TaNiGa (#216), temperature: 300 by Boltzmann equation in PET-MAD, on a structure that the potential relaxed and DFT didn't => MLIP-BTE fraction of phonon thermal conductivity arising from intermode tunneling at room temperature 0.37 %, proportion of heat-carrying phonon scattering due to 4-phonon interactions at room temperature (Peierls-Boltzmann equation, machine-learning force field) 3.0 %, phonon mean free path at 50% cumulative lattice thermal conductivity at room temperature (BTE, machine-learning potential) 100.5 nm, BTE-calculated a-axis lattice thermal conductivity κ_L at room temperature using a machine learning potential (MLP) 20.43 W/m-K, BTE-calculated LTC along the b axis at room temperature using a machine-learning force field (MLFF) 20.43 W/m-K, c-axis lattice thermal conductivity at room temperature from the Boltzmann transport equation with a machine-learned potential 20.43 W/m-K
InTe (R3m), temperature: 300 by Boltzmann equation in PET-MAD, on a structure that the potential relaxed and DFT didn't => MLIP-BTE fraction of phonon thermal conductivity arising from intermode tunneling at room temperature 0.44 %, proportion of heat-carrying phonon scattering due to 4-phonon interactions at room temperature (Peierls-Boltzmann equation, machine-learning force field) 16.2 %, phonon mean free path at 50% cumulative lattice thermal conductivity at room temperature (BTE, machine-learning potential) 86.5 nm, BTE-calculated a-axis lattice thermal conductivity κ_L at room temperature using a machine learning potential (MLP) 7.71 W/m-K, BTE-calculated LTC along the b axis at room temperature using a machine-learning force field (MLFF) 7.71 W/m-K, c-axis lattice thermal conductivity at room temperature from the Boltzmann transport equation with a machine-learned potential 0.91 W/m-K; vs experimental value: InTe (I4/mcm): thermal conductivity = 1 W/(m K) (300 K), thermal conductivity = 1.2 W/(m K) (single crystal, along c, 300 K, less the electrons' part, PPMS thermal transport option)